DFT results

With r2SCAN, we obtain for MgCd5 [P-62m] a {0001} Wulff area fraction of 39.9 %.

With r2SCAN+rVV10, we obtain for Ca4Al2Si2O11 [C2] a ρ of 3.66 g/cm3, a decomposition energy ΔEd (compound minus competing phases) of 23 meV per atom and an E_coh per atom of 6.36 eV/atom.

With r2SCAN+rVV10, we obtain for aluminum antimonate (010) [Cmmm] an electron affinity (semilocal DFT) of 5.47 eV and an IE (semilocal DFT) of 8.16 eV.

Calculations on Fe13Ga3 (110) [Pm-3m] (slab: large) with RPBE yield an E_ads(H) from RPBE of -0.68 eV, an E_ads(S) from RPBE of -2.33 eV and a DFT-RPBE ΔΔE_ads(H − S) of 1.65 eV.

With r2SCAN+rVV10, we obtain for Ag2BiCsS3 (110) [P21/c] a surface energy per unit area of 0.35 J/m².

Calculations on L10 CdPd (100) with r2SCAN yield a surface energy per unit area of 1.30 J/m².

Calculations on N2Ti5Zr [P3m1] with r2SCAN yield an atomic volume of 14.4 Å³/atom.

Calculations on a dilute Fe solute in Hf5N4 [R-3m] with r2SCAN yield an E_sol(Fe) of 1.65 eV, an E_sol(Fe) at the solubility limit of 1.85 eV and a volume change per Fe solute atom of -3.9 Å3.

Calculations on iridium with r2SCAN yield a bulk modulus of 379 GPa. In experiments on Ir (Fm-3m), the bulk modulus is 370.37 GPa (cubic, 298 K).

With r2SCAN, we obtain for dihafnium nitride (121) [Pnnm] a surface energy per unit area of 2.40 J/m².

Calculations on sillenite-type bismuth silicon oxide (110) with r2SCAN yield a H adsorption energy at an anion site of -0.24 eV.

With LDA, we obtain for MnP-type iridium monosilicide [Pnma] an E_form of -0.73 eV/atom. Experimentally, IrSi (Pnma) has a formation enthalpy of -128.8 kJ/mol (powder, high-temperature direct synthesis calorimetry).

With r2SCAN+rVV10, we obtain for zirconium tritelluride [P21/m] a layer exfoliation energy of 23.9 meV Å⁻².

Calculations on Ta5Mo3 [P4/mmm] with r2SCAN yield a net magnetic moment μ of 0.00 μB per atom.

Calculations on AgCdTe3Tl [Cm] with r2SCAN+rVV10 yield a bulk modulus of 41 GPa.

Calculations on Al2Si4Ta3 [C2] with r2SCAN yield a ρ of 8.71 g/cm3, a decomposition energy ΔEd (compound minus competing phases) of 40 meV per atom, an E_coh per atom of 5.91 eV/atom and an electronic density of states at the Fermi level N(EF) of 0.16 per eV per atom.